{"compound": "hexagonal CdZnSSe", "space_group": "#186", "system": "+2% (101̄0) biaxial strain, out-of-plane dimension fixed", "measured": "Cd0.5Zn0.5S0.5Se0.5 (wurtzite, P63mc): band gap 2.43 eV (film, 300 K, optical transmission)", "method": "DFT-PBEsol", "calculated lowest direct band-gap energy E_dir [eV]": 0.918}